First-principles data

Cu₂O in Fm3̄m | r2SCAN+D4 | volume per atom: 11 Å³ per atom; vs measured: Cu2O (Pn-3m): volume = 12.97 Å³/atom (diffraction)
CuAgCdGeSe₂Te₂ in P1, +1% uniaxial strain along [010] | DFT-PBEsol | volume per atom: 27 Å³ per atom
Cu₄In₃ in I4/mmm | MACE-MPA-0 (machine-learned potential) | volume per atom: 17 Å³ per atom
C₆H₅BrN₂ in P1̄ | DFT (LDA) | volume per atom: 11 Å³ per atom
Y₅O in R3̄m | DFT (r2SCAN) | volume per atom: 27 Å³ per atom
Zn₄GeSb₃ in Pm3̄m | DFT-PBEsol | volume per atom: 21 Å³ per atom
InB2N2P in P3m1 | BEEF-vdW | volume per atom: 11 Å³ per atom
HfMo₃N₄ in C2/m, -1% uniaxial strain along [001] | DFT-PBEsol | volume per atom: 10 Å³ per atom
ZrSnS₂Se₂ in Cm, +1.5% biaxial strain in the (010) plane | DFT-PBEsol | volume per atom: 25 Å³ per atom
hcp Ru in P63/mmc | DFT-PBEsol | volume per atom: 13 Å³ per atom; vs measured: volume = 13.57 Å³/atom (diffraction)
Ba2Fe3O5 in Immm | DFT-PBEsol | volume per atom: 13 Å³ per atom
Sr₄In₆O₁₂S in I4̄3m | SevenNet-l3i5 (machine-learned potential) | volume per atom: 23 Å³ per atom
Ni₂CuIn₂ in P3m1 | r2SCAN+rVV10 | volume per atom: 16 Å³ per atom
FePt₃ in I4/mmm, +1.5% biaxial strain in the (001) plane | EAM (force field) | volume per atom: 14 Å³ per atom; vs measured: unstrained FePt3 (Pm-3m): volume = 14.42 Å³/atom (diffraction)
Ba₂PbZr₂O₇ in I4/mmm, at 10 GPa | PET-OMAD-S (machine-learned potential) | volume per atom: 15 Å³ per atom
Cu3Ni in P4/mmm | PET-OMat-S (machine-learned potential) | volume per atom: 11 Å³ per atom
ordered Sn₀.₅Ge₀.₅C₂ in Cm | PET-OMAD-S (machine-learned potential) | volume per atom: 12 Å³ per atom
CaSrSTe in R3m | hybrid DFT (HSE06) | volume per atom: 30 Å³ per atom
Ti₂Fe₂Rh₂AlGa in P4̄m2 | DFT (r2SCAN) | volume per atom: 13 Å³ per atom
Ta₅WMo₆ in Immm | hybrid DFT (HSE06) | volume per atom: 16 Å³ per atom
Sr3MnFeO7 in Cmmm | DFT (r2SCAN) | volume per atom: 12 Å³ per atom
BaZn₂Si in R3m | r2SCAN+SOC | volume per atom: 24 Å³ per atom
IrNi₆ in R3̄m | DFT-PBEsol | volume per atom: 11 Å³ per atom
MgZn₃STe₃ in Amm2 | hybrid DFT (HSE06) | volume per atom: 28 Å³ per atom